Simulation summary

r2SCAN run on Zn4Ni3Mn (P4/mmm) finished: theoretical E_gap = 0.00 eV
r2SCAN run on CoB (Cmcm) finished: DOS near EF (about ±0.4 eV) = 0.413 states/eV per atom
rev-vdW-DF2 run on MoTaS4 (P-6m2) (remark: doubtful) finished: DOS near EF (about ±0.4 eV) = 0.331 states/eV per atom
PBEsol run on FeBr2, sheet, two layers, turned 180°, Br over Br finished: DOS near EF (about ±0.2 eV) = 0.899 states/eV per atom, near-EF spin polarization = -100 %, largest atomic spin magnetic moment = 3.487 μB
HSE06 run on FePb2Se2Te (P3m1) finished: magnetic moment per atom = 0.66 μ_B/atom
RPBE+D3(BJ) run on AlSb finished: mh* (harmonic average over directions) = 0.169 m₀; vs measured: hole mass 0.4 m_e
PBE run on NiPtGe2 (Pmc21) finished: mass per unit volume = 10.83 g cm⁻³, average nearest-neighbor distance ⟨dNN⟩ = 2.426 Å, unit-cell parameter a = 3.598 Å, b lattice parameter = 6.060 Å, unit cell dimension c = 5.610 Å, mean nearest-neighbour (NN) distance of nickel for a coordination number of 10 = 2.637 Å
PBEsol+D3 run on GaInTe2, free-standing 2D crystal, two layers, turned 180°, Te over In (remark: doubtful) finished: E_vac − E_CBM = 4.17 eV
PET-MAD-S 1.6 (machine-learned potential) run on TaNbS2F4 (P4/mmm), 1 + 1 superlattice finished: mean atomic volume = 19.4 Å³/atom
PBE run on PdAgCo2 (P-6m2), 2 + 2 superlattice finished: mean atomic volume = 14.0 Å³/atom
r2SCAN run on Ni2PtPdCo2Fe2 (R3m), 1 + 1 superlattice finished: DOS near EF (about ±0.4 eV) = 1.067 states/eV per atom, near-EF spin polarization = -71.47 %, largest atomic spin magnetic moment = 3.064 μB
PBEsol run on GaIn2As2Sb (P3m1) finished: ΔHf = -0.13 eV atom⁻¹
PBE+D3(BJ) run on GeSe2 (P-3m1) finished: theoretical E_gap = 0.00 eV; vs measured: GeSe2 (amorphous, glass): optical gap 2.24 eV (approximate)
PBEsol run on Nb2Ti2ZrHfN6 (P3m1), 1 + 1 superlattice finished: mean atomic volume = 10.5 Å³/atom
RPBE run on Ge2SnSiO8 (P1), 1 + 1 superlattice finished: electron band mass = 0.59 m₀
mBJ run on ZnCd3S2Se2 (Pm) finished: electron band mass = 0.22 m₀
PBE run on Li (Fm-3m) finished: DOS near EF (about ±0.4 eV) = 0.476 states/eV per atom, intraband plasma frequency ωp (isotropic average) = 6.712 eV, direction-averaged ρλ = 9.290 10⁻¹⁶ Ω m²; vs measured: Li (Im-3m): plasma energy 6.4 eV (Drude fit to optical data)
r2SCAN+D3(BJ) run on GaInSe2, free-standing 2D crystal (remark: doubtful) finished: valence band maximum below the vacuum level = 6.11 eV
PET-OMAD-S (machine-learned potential) run on Re2WNbP4 (Pmm2), 1 + 1 superlattice finished: mean atomic volume = 14.3 Å³/atom
LDA run on NiPdMnFe (Pmmm) (remark: doubtful: it includes the strain energy of another functional's geometry) finished: ΔHf = 0.15 eV atom⁻¹
r2SCAN run on orthorhombic CaCl2 (Pnnm) finished: mean atomic volume = 28.1 Å³/atom; vs measured: volume 28.09 Å³/atom (diffraction)
HSE06@PBE run on NbTaLi2O6 (R3), 1 + 1 superlattice finished: theoretical E_gap = 5.46 eV
optB88-vdW run on TiSe2, free-standing 2D crystal, two layers, parallel, Se over a deeper Se finished: DOS near EF (about ±0.2 eV) = 0.211 states/eV per atom, interlayer binding energy Eb of the two sheets = 0.372 J/m^2
PBE+D3(BJ) run on MoS2, sheet, two layers, turned 180°, S over Mo finished: E_vac − E_CBM = 4.24 eV